Calculated properties

NbHfSr2O6 (#123) / PBEsol / average volume per atom: 13 Å³ per atom
wolframite-type magnesium tungstate (#13), (100)-plane biaxial strain: +0.8% / r2SCAN / average volume per atom: 11 Å³ per atom; vs lab value: unstrained MgWO4 (P2/c): volume 11.00 Å³/atom (diffraction)
HZO (#7) / PBEsol / average volume per atom: 11 Å³ per atom
In2Sc3N5 (#139) / RPBE / average volume per atom: 12 Å³ per atom
Sc5GaN6 (P-6m2) / LDA / average volume per atom: 12 Å³ per atom
W2GeSi3 (#38), -2% [100] uniaxial strain / MACE-MPA-0 (machine-learned potential) / average volume per atom: 14 Å³ per atom
K3TaO8 (I-42m), +1.6% biaxial strain in the (001) plane / r2SCAN / average volume per atom: 15 Å³ per atom
wurtzite cadmium telluride (#186) / Stillinger-Weber (force field) / average volume per atom: 34 Å³ per atom; vs lab value: CdTe (F-43m): volume 34.01 Å³/atom (diffraction)